DFT results

Compound, Space group, System, Theory, Result, experiment
At2Pb, -, "freestanding sheet, bilayer, parallel stacking, At over Pb", r2SCAN+rVV10, lattice constant a 4.607 Å; nearest-neighbor distance averaged over all atoms 3.313 Å; thickness between the outermost atoms 11.27 Å; center-to-center interlayer distance 7.321 Å, -
CdPb2Se4Sn, P2/m, -, DFT-r2SCAN, calculated energy gap 0.00 eV, -
chalcopyrite CuGaSe2, -, -, DFT-HSE06, cell volume per atom 22.2 Å³/atom, "volume = 21.76 Å³/atom (293 K, diffraction)"
VMoSe2Te2, P3m1, -, r2SCAN+rVV10, cell volume per atom 23.2 Å³/atom, -
Co3Cu3Pt2, R-3m, superlattice with 2/2 periodicity, MACE-MPA-0 (machine-learned potential), cell volume per atom 12.6 Å³/atom, -
LaP4Sc3, Cmmm, -, DFT-PBEsol, cell volume per atom 20.3 Å³/atom, -
AlGaN2, P3m1, 1 + 1 superlattice, DFT-PBEsol, θD^el 727.9 K, -
GaHgInS4, I-4, superlattice with 1/1 periodicity, LAK, calculated energy gap 2.15 eV, GaHgInS4 (hexagonal): band gap = 2.41 eV